First-principles data

HfTiGeSi3 (C2), (100) surface, 8.6 Å film by LDA => vacuum work function 4.34 eV
AlRu, thin film exposing the (110) face, roughly 11 Å in thickness, outermost Al sites occupied by Ta by r2SCAN => vacuum work function 4.94 eV
tetragonal GeIrPd (P4/nmm, tetragonal), (100) face, 9.7 Å thin film by PBEsol => vacuum work function 5.02 eV
orthorhombic GeNi<sub>2</sub>Si (Pmn2<sub>1</sub>, orthorhombic), (010) face, 16.0 Å thin film by PBE => vacuum work function 4.64 eV
fluorite-type CoSi<sub>2</sub>, (311) face, 9.6 Å thin film by RPBE => vacuum work function 4.58 eV; vs observed: CoSi2 (Fm-3m): work function 4.77 eV (photoemission in ultrahigh vacuum)
orthorhombic Si<sub>6</sub>VW<sub>2</sub> (Fmmm, orthorhombic), (001) face, 6.8 Å thin film by PBE => vacuum work function 4.44 eV
GeSi4C (P3m1), (11-20) surface, 5.4 Å film by PBEsol => vacuum work function 4.84 eV
TiNbRu4Al2 (R-3m), (10-10) surface, 6.2 Å film by PBE => vacuum work function 4.23 eV
hcp Zn (P6<sub>3</sub>/mmc, hexagonal), (10-10) face, 11.3 Å thin film by LDA => vacuum work function 4.34 eV; vs observed: Zn (P63/mmc): work function 4.24 eV (average of many determinations)
tetragonal As<sub>2</sub>BaCo<sub>2</sub> (I4/mmm, tetragonal), (101) face, 3.7 Å thin film by r2SCAN (remark: doubtful) => vacuum work function 4.05 eV
HfS<sub>2</sub>TaTe<sub>2</sub>, neutral Vac<sub>Te</sub> in a sheet, 36-atom supercell by PBEsol => vacuum work function 4.68 eV
Li3Ag (P63/mmc), (0001) surface, 11.6 Å film by RPBE => vacuum work function 3.32 eV
monoclinic CoFe (P2/c, monoclinic), (001) face, 5.7 Å thin film by PBEsol => vacuum work function 4.51 eV
Pd, (110) face, 12.3 Å thin film by PBEsol => vacuum work function 4.96 eV; vs observed: work function 5.13 eV ((110) face, Experiment quoted from Yagi et al.)
tetragonal O<sub>4</sub>TiW (I-4m2, tetragonal), (100) face, 5.9 Å thin film by PBE => vacuum work function 4.34 eV
Mg<sub>3</sub>Sn, thin film exposing the (0001) face, roughly 10 Å in thickness, outermost Mg sites occupied by Zn by PBE => vacuum work function 3.83 eV
MoReS<sub>4</sub>, 2D slab, biaxial strain ε<sub>∥</sub> = +1.6% by r2SCAN => vacuum work function 4.60 eV
MoGe2 (Pnma), (100) surface, 9.5 Å film by optB86b-vdW => vacuum work function 4.91 eV
monoclinic CrSi<sub>4</sub>W (C2/m, monoclinic), (110) face, 11.6 Å thin film by r2SCAN (remark: doubtful) => vacuum work function 5.06 eV
GePt<sub>2</sub>Si, thin film exposing the (100) face, ~7 Å slab cut parallel to {110} of the tetragonal parent structure, with Sn occupying the outermost Ge sites by PBEsol => vacuum work function 4.41 eV
ScNbSe2Te2, Sn substituting for Sc in a sheet, 16.7% Sn by PBE => vacuum work function 5.09 eV
Mn2SbPSe6 (R3), sheet, 2 layers by PBEsol (remark: doubtful) => vacuum work function 4.62 eV
tetragonal C<sub>2</sub>NbTa (P4/mmm, tetragonal), (110) face, 8.9 Å thin film by r2SCAN => vacuum work function 3.49 eV
monoclinic Ge<sub>2</sub>NbSi<sub>2</sub>W (Cm, monoclinic), (010) face, 9.8 Å thin film by PBE => vacuum work function 4.52 eV
orthorhombic NbScSi<sub>2</sub> (Pmn2<sub>1</sub>, orthorhombic), (100) face, 5.5 Å thin film by PBEsol => vacuum work function 3.91 eV
AsCuS, thin film exposing the (001) face, roughly 11 Å in thickness, outermost As sites occupied by Ag by PBE+D4 => vacuum work function 4.43 eV
orthorhombic InPd<sub>2</sub>Sb (Pmn2<sub>1</sub>, orthorhombic), (100) face, 5.9 Å thin film by PBEsol => vacuum work function 4.56 eV
As<sub>2</sub>Co<sub>2</sub>Th, thin film exposing the (100) face, approximately 8 Å thick, indexed in the ordered unit cell, with Ni on the outermost Co sites by LDA => vacuum work function 4.34 eV
TaC (F-43m), (110) surface, 5.1 Å film by rev-vdW-DF2 => vacuum work function 4.28 eV; vs observed: TaC (Fm-3m): work function 3.8 eV
orthorhombic O<sub>4</sub>VW (Cmmm, orthorhombic), (010) face, 10.1 Å thin film by LDA => vacuum work function 5.65 eV
tetragonal AuSi<sub>3</sub>Sr (I4mm, tetragonal), (100) face, 4.4 Å thin film by PBEsol => vacuum work function 4.15 eV
rock-salt ScP (Fm-3m), (001) surface, 15.9 Å film by PBE => vacuum work function 4.42 eV